{"compound": "(210) tetragonal Ga3 Nb5 surface", "space_group": "I4/mcm", "method": "r2SCAN meta-GGA", "work function Φ [eV]": 4.25}
{"compound": "rhombohedral Ca1 Hf1 N2", "space_group": "R3̄m", "method": "r2SCAN, from the elastic constants", "polycrystalline longitudinal sound velocity [km/s]": 6.85, "S-wave velocity VS of the polycrystalline aggregate [km/s]": 4.24, "elastic Debye temperature [K]": 591}
{"compound": "monoclinic Ge1 S1 Se1", "space_group": "P2₁/c", "method": "r2SCAN+rVV10", "modulus of rigidity (G) [GPa]": 10, "Young's modulus [GPa]": 26}
{"compound": "M'-type gadolinium tantalate", "method": "r2SCAN meta-GGA", "largest atomic magnetic moment [μB]": 6.87, "μ0M [T]": 0.00, "min(E_non-FM) − EFM [meV per magnetic atom]": -1, "experiment": "GdTaO4 (C2/c): saturation moment per atom 1.147 μB (powder, saturating magnetisation at 2 K and 9 T)"}
{"compound": "D03 NdMg₃", "method": "r2SCAN meta-GGA", "plasma energy ħω_p (r2SCAN) [eV]": 4.38, "ρ(300 K) for 8 nm × 8 nm wire from r2SCAN [μΩ cm]": 36.4, "ρph(77 K) from Ziman's formula with r2SCAN [μΩ cm]": 3.50, "r2SCAN Drude scattering time τ at 300 K [fs]": 13.2, "r2SCAN relative temperature coefficient of the electron-phonon resistivity, d(ln ρ)/dT, at 300 K [% per K]": 0.356, "r2SCAN electrical resistivity anisotropy ratio (max/min)": 1.00}
{"compound": "trigonal Nb4 O15 Sr5", "space_group": "P3̄m1", "method": "r2SCAN meta-GGA", "E_form [eV atom⁻¹]": -3.20}
{"compound": "WRh6Sn", "space_group": "P4/mmm", "system": "(001) surface", "method": "r2SCAN meta-GGA", "γ_surf [J/m^2]": 1.84}
{"compound": "rhombohedral Ni4 Rb1 Sb2", "space_group": "R3̄m", "method": "r2SCAN meta-GGA", "net spin moment [μB per atom]": 0.00}
{"compound": "RbTbTe2", "space_group": "R-3m", "system": "(10-17) surface", "method": "r2SCAN meta-GGA", "γ_surf [J/m^2]": 0.33}
{"compound": "cubic C1 Ga3 Ti3", "space_group": "Fd3̄m", "method": "r2SCAN meta-GGA", "ρ(300 K) for 8 nm × 8 nm wire (r2SCAN, SOC-corrected where applicable) [μΩ cm]": 154.5, "r2SCAN Drude scattering time τ of electrons at 300 K, including any SOC correction [fs]": 8.9, "resistivity due to phonon scattering at 77 K, calculated with Ziman's formula [μΩ cm]": 14.69, "r2SCAN plasma energy including any spin-orbit correction [eV]": 2.13, "d ln ρe-ph/dT at T = 300 K (r2SCAN, SOC-corrected where applicable) [% per K]": 0.387, "ρ_max/ρ_min over directions (r2SCAN, SOC-corrected where applicable)": 1.00}
{"compound": "(215) tetragonal Ru5 Sc4 Ta1 surface", "space_group": "P4/mmm", "method": "r2SCAN meta-GGA", "γ_surf [J/m^2]": 2.40}
{"compound": "AgCd2InS4", "space_group": "Cm", "method": "r2SCAN+rVV10", "volume per atom [Å³/atom]": 24.6}
{"compound": "Ti3SnO8", "space_group": "P2", "method": "G₀W₀@r2SCAN", "theoretical minimum direct G0W0 band gap without excitonic effects [eV]": 4.39}
{"compound": "orthorhombic O5 Ta1 V1", "space_group": "Pnma", "method": "r2SCAN meta-GGA", "modulus of rigidity (G) [GPa]": 48, "Young's modulus [GPa]": 127}
{"compound": "monoclinic copper zinc silicon sulfide", "space_group": "Pc", "method": "r2SCAN meta-GGA", "E_form [eV atom⁻¹]": -0.68}
{"compound": "trigonal Ca1 Cu2 S2", "space_group": "P3̄m1", "method": "an optimally tuned hybrid with spin-orbit coupling", "theoretical band-gap energy [eV]": 2.65}
{"compound": "Sc3VO6", "space_group": "R-3", "method": "r2SCAN+U", "remark": "without LO-TO splitting", "highest optical phonon frequency at Γ [cm⁻¹]": 697}
{"compound": "orthorhombic Ga1 Gd2 O7 Sb1", "space_group": "Imma", "system": "compare: mixture", "method": "LDA against the same mixture relaxed again", "E(compound) − E(competing-phase mixture) in DFT-LDA [meV/atom]": -6}
{"compound": "orthorhombic N4 O1 Ti5", "space_group": "Immm", "method": "phonons alone in PBEsol, at 300 K", "electron mean free path λ (300 K) [nm]": 2.5}
{"compound": "monoclinic Al3 Fe7", "space_group": "C2/m", "method": "Meep, on r2SCAN+rVV10", "extinction ratio of the wire-grid polariser at a wavelength of 365 nm [dB]": 24.9, "wire-grid polarizer transmittance at 365 nm [%]": 66}
{"compound": "NiGaSn", "space_group": "F-43m", "system": "wavelength: 555, thickness: 200", "method": "DFT (PBEsol)", "smallest eigenvalue of the plasma frequency tensor [eV]": 7.20, "second-highest principal plasma energy divided by the highest": 1, "optical reflectivity at a wavelength of 555 nm [%]": 66, "−ε1/ε2 at 555 nm": 0.26, "lightness index L*": 84.5, "CIELAB red–green component": -6}
{"compound": "rhombohedral B36 C1 Mg3 Si9", "space_group": "R3m", "method": "r2SCAN meta-GGA", "net spin moment [μB per atom]": 0.00}
{"compound": "monoclinic Ag2 Hg1 S2 Se2 Sn1", "space_group": "C2", "method": "HSE06 hybrid DFT", "highest Γ-point phonon frequency without LO–TO splitting (HSE06) [cm⁻¹]": 326, "HSE06 integrated intensity of the strongest infrared band [km/mol per formula unit]": 376, "HSE06 total integrated infrared absorption intensity per unit volume [km/mol per Å³]": 8.35, "strongest IR line intensity normalized to the sum of all IR intensities, calculated with HSE06 [%]": 21}
{"compound": "rhombohedral Ba1 Ge3 O8 Zn1", "space_group": "R3̄m", "system": "temperature: 300", "method": "Boltzmann equation in PET-OMat, on a structure that the potential relaxed and DFT didn't", "direction-averaged lattice thermal conductivity at 300 K from the phonon BTE with a machine-learning interatomic potential [W m⁻¹ K⁻¹]": 3.51, "highest principal lattice thermal conductivity at 300 K from the Peierls–Boltzmann equation with a machine-learned force field [W m⁻¹ K⁻¹]": 4.11, "LTC in the most thermally resistive direction at 300 K from the phonon Boltzmann equation with MLIP force constants [W m⁻¹ K⁻¹]": 2.32, "κL,max/κL,min at 300 K (MLIP, BTE)": 1.78, "isotopically pure mean κL at 300 K (MLIP, BTE) [W m⁻¹ K⁻¹]": 3.57, "average phonon broadening relative to mode frequency at 300 K from the BTE with a machine-learning force field [%]": 3.13}